Calculated properties

BiSbSe3 (Pnma) was studied in PET-OMat-S+D3(BJ) (machine-learned potential), where its formation enthalpy equals -0.33 eV atom⁻¹.
An isolated sheet of TiHfSeSTe2 was studied in GGA-PBEsol, where its workfunction equals 5.02 eV.
Rb2PdC2 (P-3m1) was studied in rSCAN, where its average volume per atom equals 26.5 A^3/atom. As measured, it has a volume of 26.30 Å³/atom (diffraction).
Within PBE+U, Mn2La3O7 (Cmcm) is found to have a lattice constant a of 20.91 Å, a unit cell dimension b of 5.731 Å and a unit-cell parameter c of 5.590 Å.
Ga6AlScO12 (P1) (-0.75% biaxial strain in the (001) plane) was studied in GGA-PBE, where its ΔE vs. the undeformed cell equals 0.924 meV/atom and its average in-plane stress (σxx + σyy)/2 (tensile > 0) equals -1.787 GPa.
Within GGA-PBEsol, Ni6Pd (Immm) is found to have a magnetic moment per atom of 0.59 μ_B/atom.
Within LAK, InSc2YN4 (I4/mmm) is found to have an average electron effective mass of 0.37 mₑ.
AlGaN2 (Pmn21) was studied in GGA-PBEsol, where its average electron effective mass equals 0.25 mₑ.
Within rev-vdW-DF2, SnHgSeTe (P-6m2) is found to have a formation enthalpy of -0.01 eV atom⁻¹.
Hf3N2 (R3m) (-0.8% biaxial strain in the (10-10) plane) was studied in CHGNet 0.3.0 (machine-learned potential), where its ΔE vs. the undeformed cell equals 1.178 meV/atom and its average in-plane stress (σxx + σyy)/2 (tensile > 0) equals -1.558 GPa.
iron (Fm-3m) was studied in GGA-PBEsol (remark: doubtful), where its mean density of states in a window of roughly ±0.2 eV centred on EF equals 1.628 states/eV per atom, its mean Fermi velocity ⟨vF⟩ equals 3.744 10⁵ m/s, its VRH shear modulus G equals 191.4 GPa, its Young's modulus E in the Hill approximation equals 478.6 GPa, its elastic constant C11 equals 472.1 GPa and its elastic constant C12 equals 242.9 GPa. When Fe (Im-3m) is measured, the shear modulus is 81.4 GPa (polycrystal, 293 K, soft). When Fe (bcc, Im-3m) is measured, the Young's modulus is 200 GPa (298 K).
GeSi2 (C2/m) (+2.4% uniaxial strain along [100]) was studied in PBE0, where its theoretical E_gap equals 1.57 eV.
Within GGA-PBE, ReMgSr2S6 (Fm-3m) is found to have a density of 4.298 g/cm³, a mean NN distance of 2.574 Å, a lattice constant a of 9.631 Å and a mean S-site bond distance (CN = 2) of 2.408 Å.
Within GGA-PBEsol, Ru2MoTi (P4/mmm) is found to have a bulk modulus K of 268 GPa.
An isolated sheet of SnHfS4 was studied in HSE03, where its theoretical E_gap equals 0.98 eV.
Within GGA-PBEsol, FeMnSr2O6 (P4/mmm) is found to have a formation enthalpy of -2.23 eV atom⁻¹.
Within GGA-PBEsol, Sn2LaKO6 (I-42m) (-0.75% biaxial strain in the (001) plane) is found to have a lattice constant a of 5.615 Å, a unit-cell parameter c of 8.320 Å, a density of 6.475 g/cm³, a mean NN distance of 2.160 Å, a shortest K nearest-neighbour distance of 2.711 Å and a distance from K to its farthest first-shell neighbor of 3.494 Å.
CdAlInO4 (R3m) (on the lattice of InAlZnO4) was studied in SCAN, where its average electron effective mass equals 0.30 mₑ.
Within LDA, dicopper oxide (Pn-3m) (+1.2% biaxial strain in the (001) plane) is found to have a hole effective mass (harmonic mean over directions) of 0.350 mₑ, a ΔE vs. the undeformed cell of 0.434 meV/atom and an average in-plane stress (σxx + σyy)/2 (tensile > 0) of 0.527 GPa. Experiment gives unstrained Cu2O (cuprite, Pn-3m) a hole mass of 0.575 m_e (time-resolved cyclotron resonance).
Within GGA-PBE, WC-type NbN (P-6m2) (at 10 GPa) is found to have a volume strain εV of -2.952 %.
GaIn3O6 (R3) (+2% biaxial strain in the (0001) plane) was studied in PBE0@PBE, where its theoretical direct band gap equals 3.227 eV.
BaTeSe (Fmmm) was studied in rev-vdW-DF2 (remark: doubtful: it includes the strain energy of another functional's geometry), where its formation enthalpy equals -1.29 eV atom⁻¹.
tetragonal SrHfO3 (I4/mcm) (+2.25% uniaxial strain along [100]) was studied in GGA-PBE (remark: without LO-TO splitting), where its maximum zone-center phonon frequency (no LO-TO splitting) equals 798 cm-1.
AlCdS2Cl (P2/m) was studied in r²SCAN (remark: doubtful: it includes the strain energy of another functional's geometry), where its formation enthalpy equals -0.94 eV atom⁻¹.
InGaTe2 (I222) (+2% biaxial strain in the (010) plane) was studied in GGA-PBE, where its ΔE vs. the undeformed cell equals 2.811 meV/atom and its average in-plane stress (σxx + σyy)/2 (tensile > 0) equals 0.767 GPa.
Within GGA-PBE, Ga5PAs4 (R3m) (+2% biaxial strain in the (0001) plane) is found to have an average volume per atom of 23.9 A^3/atom.
Within MACE-MPA-0 (machine-learned potential), fluorite titania is found to have an average volume per atom of 9.4 A^3/atom. In the lab, TiO2 (P42/mnm) shows a volume of 10.38 Å³/atom (diffraction).
Within r²SCAN, aluminum (I41/amd) is found to have a mean density of states in a window of roughly ±0.2 eV centred on EF of 0.455 states/eV per atom and a mean Fermi velocity ⟨vF⟩ of 15.01 10⁵ m/s.
Within SCAN, a sheet of BiSbTe3 is found to have an electron affinity χ of 4.37 eV.
beta-cristobalite silicon dioxide (Fd-3m) was studied in GGA-PBE, where its theoretical E_gap equals 6.11 eV. When SiO2 (phase not stated) is measured, the band gap is 9.0 eV (indirect).
Within GGA-PBEsol, delta2-molybdenum mononitride (+1% biaxial strain in the (0001) plane) is found to have a lattice constant a of 2.858 Å, a unit-cell parameter c of 5.618 Å, a density of 9.191 g/cm³, a mean NN distance of 2.167 Å, a shortest N nearest-neighbour distance of 2.167 Å and a distance from N to its farthest first-shell neighbor of 2.167 Å. Experiment gives unstrained MoN (hexagonal) a density of 9.2 g/cm³ (298 K).
ZrHfPb2O6 (P4/mmm) (at 8 GPa) was studied in LDA, where its minimum optical phonon frequency ω_min at the Γ point (imaginary modes negative) equals -143.2 cm-1.